{"formula": "SnMgF6", "sg": "#148", "xc": "a learned potential, at 300 K with vibrations, on a structure that the potential relaxed and DFT didn't", "MLIP atomic volume at room temperature with phonon contributions [Å³/atom]": 13.75}
{"formula": "DyB3O6", "sg": "P1", "xc": "a learned potential, at 300 K with vibrations, on a structure that the potential relaxed and DFT didn't", "MLIP atomic volume at room temperature with phonon contributions [Å³/atom]": 11.30}
{"formula": "LaNbO4", "sg": "I41/amd", "xc": "a learned potential, at 300 K with vibrations, on a structure that the potential relaxed and DFT didn't", "MLIP atomic volume at room temperature with phonon contributions [Å³/atom]": 16.38, "lab value": "LaNbO4 (C2/c): volume 13.95 Å³/atom (diffraction)"}
{"formula": "Ta6ZrB4C5", "sg": "#166", "xc": "a learned potential, at 300 K with vibrations, on a structure that the potential relaxed and DFT didn't", "MLIP atomic volume at room temperature with phonon contributions [Å³/atom]": 10.56}
{"formula": "Ni2LiH3", "sg": "#15", "xc": "a learned potential, at 300 K with vibrations, on a structure that the potential relaxed and DFT didn't", "MLIP atomic volume at room temperature with phonon contributions [Å³/atom]": 6.72}
{"formula": "NaB3O5", "sg": "#4", "xc": "a learned potential, at 300 K with vibrations, on a structure that the potential relaxed and DFT didn't", "MLIP atomic volume at room temperature with phonon contributions [Å³/atom]": 9.65, "lab value": "NaB3O5 (P21/c): volume 11.12 Å³/atom (diffraction)"}
{"formula": "ordered CsI0.75Cl0.25", "sg": "#123", "xc": "a learned potential, at 300 K with vibrations, on a structure that the potential relaxed and DFT didn't", "MLIP atomic volume at room temperature with phonon contributions [Å³/atom]": 44.26}
{"formula": "Tl2TeSe4", "sg": "#31", "xc": "a learned potential, at 300 K with vibrations, on a structure that the potential relaxed and DFT didn't", "MLIP atomic volume at room temperature with phonon contributions [Å³/atom]": 29.41}
{"formula": "Cs2NaCeF6", "sg": "Fm-3m", "xc": "a learned potential, at 300 K with vibrations, on a structure that the potential relaxed and DFT didn't", "MLIP atomic volume at room temperature with phonon contributions [Å³/atom]": 19.79}
{"formula": "AgP2", "sg": "#14", "xc": "a learned potential, at 300 K with vibrations, on a structure that the potential relaxed and DFT didn't", "MLIP atomic volume at room temperature with phonon contributions [Å³/atom]": 18.70, "lab value": "volume 18.76 Å³/atom (diffraction)"}
{"formula": "FeCs4S2I2", "sg": "#71", "xc": "a learned potential, at 300 K with vibrations, on a structure that the potential relaxed and DFT didn't", "MLIP atomic volume at room temperature with phonon contributions [Å³/atom]": 41.80}
{"formula": "SnHf14", "sg": "#148", "xc": "a learned potential, at 300 K with vibrations, on a structure that the potential relaxed and DFT didn't", "MLIP atomic volume at room temperature with phonon contributions [Å³/atom]": 22.41}